Computed values

HfZrO4 (P2/c) was studied in r2SCAN, where its cell volume per atom equals 14 Å³ per atom. Within r2SCAN+rVV10, WTeO6 (R-3) is found to have a cell volume per atom of 12 Å³ per atom. Within r2SCAN, Mg2HfTi2CN4 (R-3m) is found to have a cell volume per atom of 10 Å³ per atom. Li4MgIn2GeTe4Se4 (P-42m) was studied in r2SCAN+rVV10, where its cell volume per atom equals 28 Å³ per atom. Within r2SCAN, Si4O7Te (P-62c) is found to have a cell volume per atom of 21 Å³ per atom. Within r2SCAN+rVV10, CsRbPt (P63/mmc) is found to have a cell volume per atom of 34 Å³ per atom. Bi3AsS6 (P21/m) was studied in HSE06+D3, where its cell volume per atom equals 24 Å³ per atom. Within r2SCAN+U, Ca6Mn5TiO18 (P21/c) is found to have a cell volume per atom of 10 Å³ per atom. Within r2SCAN, Hf2PbC (P63/mmc) is found to have a cell volume per atom of 18 Å³ per atom. Within r2SCAN, ZrNbCu2GeSi (I4mm) is found to have a cell volume per atom of 15 Å³ per atom. Ni8Zn3In3Sn10 (R3m) was studied in r2SCAN, where its cell volume per atom equals 19 Å³ per atom. Within r2SCAN+rVV10, Li3GaF6 (Ia-3) is found to have a cell volume per atom of 10 Å³ per atom. As measured, Li3GaF6 (C2/c) has a volume of 10.22 Å³/atom (293 K, diffraction). Within HSE06, Na2Ba3Ca5B6N12 (R-3m) is found to have a cell volume per atom of 16 Å³ per atom. Within r2SCAN, CdGa2SnN4 (I-4) is found to have a cell volume per atom of 13 Å³ per atom. Rb3Bi2V3O12 (C2/c) was studied in r2SCAN, where its cell volume per atom equals 17 Å³ per atom. Within HSE06, BiGeSbO6 (P-31c) is found to have a cell volume per atom of 13 Å³ per atom. Hf5As4 (C2/m) was studied in r2SCAN, where its cell volume per atom equals 20 Å³ per atom. Within HSE06, Au2SiO3 (P41) is found to have a cell volume per atom of 20 Å³ per atom. Ti13N16 (I-43m) was studied in r2SCAN, where its cell volume per atom equals 10 Å³ per atom. Within r2SCAN, Pt3AuS4 (Cmmm) is found to have a cell volume per atom of 20 Å³ per atom. Within r2SCAN, RbBaTa2Nb3O9 (P4mm) is found to have a cell volume per atom of 13 Å³ per atom. Within r2SCAN, La2RuN3 (Immm) is found to have a cell volume per atom of 16 Å³ per atom. Within HSE06+D3, Sc2GaAlS6 (R3m) is found to have a cell volume per atom of 20 Å³ per atom. MgVO2 (R-3m) was studied in HSEsol, where its cell volume per atom equals 9 Å³ per atom.